Simulation summary

Compound  Space group  Case  Method  Atomic volume [Å3/atom]  measured
orthorhombic hafnium pentatelluride  Cmcm, #63  uniaxial [001] strain of +3%  r2SCAN+D3(BJ)  34.1  unstrained HfTe5 (Cmcm): volume = 32.95 Å³/atom (diffraction)